Simulation summary

silver copper gold antimonide Ag₄CuAu₃Sb₄ [I4̄2m] / DFT-r2SCAN / calculated band gap 0.00 eV
lithium silicide Li₂Si [R3̄m] / DFT-HSE06 / calculated band gap 0.00 eV
titanium tantalum nitride Ti₂Ta₂N₃ [I4/mmm] / vdW-DF-cx / calculated band gap 0.00 eV
lead tin selenide Pb₃SnSe₄ [R3̄m], under biaxial strain of -3% in the (0001) plane / DFT-PBEsol / energy relative to the unstrained cell 12.06 meV/atom / mean in-plane stress, positive in tension -2.329 GPa
Hf₂Te₂SeS₇ [P1] / SevenNet-l3i5+D3(BJ) (machine-learned potential) / shear modulus (Hill average) 20.32 GPa / Young's modulus (Hill average) 51.15 GPa / highest zone-centre vibration of the computed cell 318.6 cm⁻¹ / energy of mixing from HfTeSe4 and HfTeS4 in the C2/m structure -5.789 meV/atom / Poisson's ratio (Hill average) 0.259
MgCdSSe [P3m1], pressure: 1 GPa / DFT-PBEsol (remark: without LO-TO splitting) / highest zone-center phonon frequency 331 cm⁻¹
InAl₃NSb₃ [R3m] / DFT-r2SCAN / volume 25.7 Å³ per atom
cadmium boride CdB [R3̄m] / WC / density of states within about 0.2 eV of the Fermi level 0.296 states/eV per atom / mean Fermi velocity 9.107 10⁵ m/s
2H-SiC, +2.4% uniaxial deformation along [11̄00] / DFT-PBEsol / volume 10.5 Å³ per atom [experiment: unstrained SiC (P63mc): volume = 10.34 Å³/atom (diffraction)]
strontium calcium arsenide SrCa₂As₂ [P3̄m1], under biaxial strain of +2.4% in the (0001) plane / DFT-HSE06 / calculated band gap 2.03 eV
strontium gallium oxide SrGa₄O₇ [C2/c], +1.5% strain along [010], no Poisson relaxation / DFT-r2SCAN / static dielectric constant 9.5
manganese telluride MnTe [Cmc2₁], under biaxial strain of +1.2% in the (100) plane / DFT (LDA) / calculated band gap 1.22 eV [experiment: MnTe (P63/mmc): band gap = 1.3 eV (roughly, an indirect gap, at liquid-helium temperature, on a bulk sample)]
calcium magnesium bismuth hydride CaMgBiH [P4/nmm] / DFT (LDA) / volume 20.7 Å³ per atom
calcium magnesium oxide CaMgO₂ [Pmmn], under biaxial strain of +1.6% in the (001) plane / rigid-ion Morse (force field) / volume 11.9 Å³ per atom
anticotunnite Li₂O, +0.5% uniaxial deformation along [010] / HISS / calculated band gap 8.56 eV [experiment: unstrained Li2O (Fm-3m): band gap = 8.0 eV (single crystal)]
HfZr3N [Pm-3m] / rSCAN / formation energy -0.81 eV per atom
La₂Au intermetallic [R3̄m] / vdW-DF3-opt2 / formation energy -0.37 eV per atom
lithium mercury lead oxide Li₂HgPbO₄ [I4̄2m] / DFT-r2SCAN (remark: doubtful: it relaxed to a cell whose proportions differ from the given one's by over 8%) / volume 13.2 Å³ per atom
RhPdCu₆ intermetallic [P4/mmm], lattice parameters set to RhNiCu₆ values / GAM / calculated band gap 0.00 eV
Y₆Pd₂LiAg₃ intermetallic [I4mm] / BLYP / density of states within about 0.4 eV of the Fermi level 0.807 states/eV per atom
copper titanium sulfide Cu₄TiS₄ [I4̄2m] / DFT-HSE06 / formation energy -0.77 eV per atom
Zr₅Zn intermetallic [P4/mmm] / DFT (LDA) / density of states within about 0.2 eV of the Fermi level 1.123 states/eV per atom
chalcopyrite BeSiAs₂ [I4̄2d] / DFT-HSE06 / calculated band gap 1.69 eV
aluminum nitride AlN [Fm3̄m], -0.8% uniaxial deformation along [111] / DFT-HSE06 / calculated smallest direct gap 7.336 eV [experiment: AlN (F-43m): smallest direct gap = 5.93 eV (film, spectroscopic ellipsometry)]